First-principles data

[PW91] FeB-type YPt [Pnma], (010) surface, 9.0 Å film: calculated bandgap energy = 0.00 eV
[PBE+D3(BJ)] 1T-HfS₂ [P-3m1, #164], two-dimensional (2D) nanosheet, 2-layer-thick film: calculated bandgap energy = 1.13 eV; vs experiment: bulk HfS2 (P-3m1): band gap = 1.7 eV
[PBE] ordered In₀.₅Ga₀.₅P₀.₅Sb₀.₅ [P3m1, #156], (11-20) face, 8.5 Å thick film: calculated bandgap energy = 0.92 eV
[PBE] AgGaS₂, (110) thin film, ≈8-Å-thick layer, indices in the ordered crystal's lattice basis: calculated bandgap energy = 1.64 eV
[PBE] HfGeO4 [I-4m2], (100) surface, 3.8 Å film: calculated bandgap energy = 3.17 eV
[PBEsol] CaV₂O₆ [C2/m, #12], (0 1 0) face, 5.5 Å thick film: calculated bandgap energy = 2.65 eV
[PBE] MnFe₃Co₄P₄ [Pm, #6]: calculated bandgap energy = 0.00 eV
[HSE06] Zr₃SnC₄ [P-43m, #215]: calculated bandgap energy = 1.27 eV